Simulation summary

## ScInAlN3 (P3m1), neutral indium-site vacancy, 24-atom supercell
PBE results
mean outward shift of the defect site's first shell of neighbours: 0.097 Å
largest shift of a host atom: 0.121 Å

## Rb3TaO8 (I-42m), nitrogen atom occupying an oxygen lattice site (site 1 of 2), 1 in every 16 substituted
SevenNet-l3i5+D3(BJ) (machine-learned potential) results
substitution energy: 2.47 eV

## palmierite-type Ba3Nb2O8 (R-3m)
PBE results
volume: 18.0 Å³ per atom
observed: volume 17.29 Å³/atom (diffraction)

## HfP (Fm-3m)
PET-OMAD-S (machine-learned potential) results
formation energy: -1.32 eV per atom

## VMoN2 (P63/mmc), neutral vanadium-site vacancy, 32-atom supercell
r2SCAN results
density of states within about 0.4 eV of the Fermi level: 0.336 states/eV per atom
spin polarisation near the Fermi level: 3.51 %
largest spin moment on one atom: 0.639 μB

## KI, (001)-oriented slab, thickness ≈ 11 Å, Na substituted for the outermost K
PBE results
ionization potential: 6.11 eV

## CdHfO3 (R3c), (11-20)-oriented surface, 5.5 Å slab
r2SCAN results
electron affinity: 3.65 eV

## ZrV2CN2 (P3m1)
PBE results
density of states within about 0.4 eV of the Fermi level: 0.649 states/eV per atom